Calculated properties

Formula  Symmetry  System  Theory  Remark  Result  experimental value
2H-SnS2  P-3m1  -  r2SCAN+D3(BJ)  -  volume 23.0 Å³/atom  -
MgB4  #62  biaxial ε∥ = +2.4%, (100) plane  GGA-PBEsol  -  hole mass (harmonic mean over directions) 0.366 m_e; energy relative to the unstrained cell 10.56 meV/atom; mean in-plane stress, positive in tension 7.891 GPa  -
Sr2ScNbO6  #127  -  HSEsol  -  theoretical band gap 2.20 eV  -
Zn2BiI  #123  -  r²SCAN  -  volume 25.8 Å³/atom  -
C10H16N2O3S4  C2/c  -  HSE06+D3(BJ)  -  theoretical band gap 3.85 eV  -
ordered Al0.5In0.5  #38  -  WC  doubtful: it includes the strain energy of another functional's geometry  energy relative to the Pmma order 12.88 meV/atom  -
Ba2GeSe2S2  P21/m  -  GGA-PBEsol  doubtful  hole mass (harmonic mean over directions) 0.365 m_e  -
Ca2CdO3  #71  -  r²SCAN  -  shear modulus (Hill average) 69.39 GPa; Young's modulus (Hill average) 175.8 GPa; Poisson's ratio (Hill average) 0.267; longitudinal speed of sound in a polycrystal 6.642 km/s; transverse speed of sound in a polycrystal 3.747 km/s  -
stibivanite (Sb2VO5)  #15  ferromagnetic (001) planes stacked antiferromagnetically  r²SCAN  -  volume 14.8 Å³/atom  Sb2VO5 (C2/c): volume 14.76 Å³/atom (diffraction)
BaY2N2  #139  -  GGA-PBEsol  -  volume 21.7 Å³/atom  -
TiNi4Zn2Ge  P4/mmm  P4/mmm order with 67% unlike pairs  r²SCAN  -  density of states within about 0.4 eV of the Fermi level 0.578 states/eV per atom; energy relative to the P4/mmm order with 100% unlike pairs -43.53 meV/atom  -
NbS2  #187  pressurized to 4 GPa  HSE03  -  theoretical band gap 0.00 eV  NbS2 (P63/mmc) at ambient pressure: band gap 0 eV (a metal, no gap)
ZrSn2PtSe8  #10  pressurized to 4 GPa  HSE06+D3  -  volume 22.9 Å³/atom  -
Pb5ZnSe6  C2/m  +3% uniaxial strain along [001]  HSE  -  theoretical smallest direct gap 1.181 eV  -
ScBN2  #187  -  MACE-MPA-0 (machine-learned potential)  doubtful: it includes the strain energy of another functional's geometry  energy of formation 0.00 eV/atom  -
MgTiF6  #148  -  HISS  doubtful: the cell may not be fully relaxed  elastic constant C44 56.86 GPa  -